First-principles data

Crystal	Symmetry	System	Theory	Remark	Result	measured
TlHCl2	R-3m, No. 166	-	BEEF-vdW	-	volume 35.3 Å³/atom	-
LiBa2AgAs2	P-6m2, No. 187	-	revM06	-	theoretical band gap 2.38 eV	-
Ba2H3Br	P-3m1, No. 164	under +4.5% shear between [11-20] and [1-100]	AM05	-	theoretical smallest direct gap 2.324 eV	-
CdMg4O5	I-4m2	-	HSE06	-	theoretical band gap 3.35 eV	-
CsNbCl6	R-3m, No. 166	-	PBEsol	doubtful	hole mass (harmonic mean over directions) 2.077 m_e	-
Zr2Ti2SiGe	Imma	-	r2SCAN+D3(BJ)	-	volume 17.6 Å³/atom	-
Mo2SnS6	P-3m1, No. 164	-	mBEEF	-	density of states within about 0.2 eV of the Fermi level 0.274 states/eV per atom	-
CdZn3Se4	Pm, No. 6	-	evGW@r2SCAN	-	theoretical smallest direct gap 2.511 eV	CdZn3Se4 (alloy, F-43m): band gap 2.46 eV (film, 15 K, photoluminescence)
Cd2Hg2SeTe3	P3m1, No. 156	-	Stillinger-Weber (force field)	-	bulk modulus 45 GPa	-
Hf2ZrGa3	Cmmm, No. 65	-	r2SCAN+rVV10	-	density of states within about 0.2 eV of the Fermi level 0.588 states/eV per atom	-
GaAlSb2	Pmn21, No. 31	-	r²SCAN	without LO-TO splitting	highest zone-center phonon frequency 318 cm-1	-
IrNi2Ge4	R-3m, No. 166	-	MACE-MPA-0 (machine-learned potential)	-	lowest optical phonon at the zone centre (negative if imaginary) 69.25 cm⁻¹	-
KY2NbO6	R3, No. 146	-	OFR2	-	mean electron effective mass 3.78 m_e	-
In4SbP3	Cm	-	HSE06	-	theoretical band gap 0.49 eV	-
TeO3	R-3c, No. 167	-0.8% [0001] uniaxial strain	PET-OMat-S (machine-learned potential)	-	volume 12.1 Å³/atom	unstrained TeO3 (R-3c): volume 11.35 Å³/atom (diffraction)
Ga2Al2P3Sb	R3m	-	LDA	-	formation energy -0.37 eV/atom	-
CaMgIn2I6	Pm	-	mBJ	-	theoretical band gap 2.83 eV	-
Pt2CuAl	P4mm, No. 99	-	LDA	-	density of states within about 0.2 eV of the Fermi level 0.349 states/eV per atom; mean Fermi velocity 5.215 10⁵ m/s	-
IrPdCuAl	F-43m	-1% uniaxial strain along [110]	HSE06	-	theoretical band gap 0.00 eV	-
Cd3ZnSTe3	P3m1	-	PBEsol	-	lowest optical phonon at the zone centre (negative if imaginary) 24.21 cm⁻¹	-
CdIn4P4Se	R3m	-	PBEsol	-	theoretical smallest direct gap 0.416 eV	-
Li2RaSiSe4	I-42m, No. 121	-	MS0	-	formation energy -1.30 eV/atom	-
Pd2LiSn	Fm-3m	-	v2-sregTM	-	density of states within about 0.2 eV of the Fermi level 0.399 states/eV per atom; mean Fermi velocity 8.703 10⁵ m/s	-
L12 NbRu3	-	under uniaxial strain of +2% in the [001] direction, other dimensions fixed	HSE06	-	density of states within about 0.2 eV of the Fermi level 0.911 states/eV per atom; mean Fermi velocity 5.867 10⁵ m/s; energy relative to the unstrained cell 7.440 meV/atom; uniaxial stress, positive in tension 8.159 GPa	-